First-principles data

According to DFT-LDA, the hafnium zirconium vanadium nitride Hf3ZrV2N6 (P-6m2) has an electronic DOS in a window of about ±0.4 eV centered on the Fermi energy of 0.506 states/eV per atom.
According to r2SCAN meta-GGA, Gd2O2Se (P-3m1) has an ω_max(Γ) of the simulation cell of 492.7 cm⁻¹ and a largest on-site spin moment of 6.924 μB.
According to SevenNet-0 (machine-learned potential), HfSn3S4Se4 (P3m1) (remark: doubtful: it includes the strain energy of another functional's geometry) has a ΔE_f of -0.63 eV per atom.
At the DFT (PBEsol) level, the rubidium magnesium silver telluride RbMgAgTe2 (I-4m2) (+1% strain along [001], no Poisson relaxation) (remark: doubtful: two programs disagree under PBEsol) shows a birefringence (n_e − n_o) of -0.141.
At the HSE06 hybrid DFT level, L12 Mn3Ge (Pm-3m) (-1% biaxial strain in the (001) plane) (remark: doubtful) shows a lowest q = 0 optical phonon frequency ν_opt (minus sign if imaginary) of 151.4 cm⁻¹.
At the DFT (PBEsol) level, Ta3Ge5As (C2) shows a mass density of 11.39 g/cm3, a mean nearest-neighbour (NN) spacing of 2.633 Å, an a-axis length of 4.956 Å, a unit-cell edge length b of 8.594 Å, a lattice constant c of 6.715 Å and an angle between the a and c axes of the conventional cell of 90.55 degrees.
According to r2SCAN meta-GGA, ordered GaP0.4As0.6 (Cm) (external pressure of 6 GPa) has an average volume per atom of 20.3 Å3/atom.
At the vdW-DF-cx level, the rubidium scandium oxide RbScO2 (P4/nmm) shows an average volume per atom of 17.4 Å3/atom. Experimentally, RbScO2 (P63/mmc) has a volume of 14.63 Å³/atom (diffraction).
According to r2SCAN meta-GGA, In2GaTe2Se (P-3m1) (biaxially strained by -1.5% in the (11-20) plane) has a (11-20) out-of-plane strain of 1.526 %.
According to r2SCAN meta-GGA, the rubidium yttrium thallium selenide RbY2TlSe4 (P-6m2) (remark: without LO-TO splitting) has a maximum zone-center phonon frequency (no LO-TO splitting) of 230 cm⁻¹.
At the r2SCAN meta-GGA level, AlIn2N3 (Imm2) shows a transverse wave speed c_T in a polycrystalline solid of 3.529 km/s and a Debye temperature derived from elastic moduli of 490.6 K.
At the r²SCAN+D3(BJ)-ATM level, Cd3Zn3S2Se4 (P3m1) shows an average volume per atom of 24.3 Å3/atom.
According to r²SCAN+rVV10, BaWF6 (Fm-3m) (-2% uniaxial strain along [001]) (remark: doubtful: the average over energy may be far from the value at the Fermi level itself, and can even change the other way) has an electronic DOS in a window of about ±0.2 eV centered on the Fermi energy of 1.947 states/eV per atom.
At the DFT (PBEsol) level, AuInPd2 (P4/mmm) shows a lowest q = 0 optical phonon frequency ν_opt (minus sign if imaginary) of 108.9 cm⁻¹.
At the r2SCAN meta-GGA level, the Nb-V-Pt compound NbVPt2 (P4/mmm) (remark: without LO-TO splitting) shows a maximum zone-center phonon frequency (no LO-TO splitting) of 244 cm⁻¹.
At the PBEsol+D3(BJ) level, Bi2OSe2 (Cmc21) shows a CBM effective mass of 0.28 m0.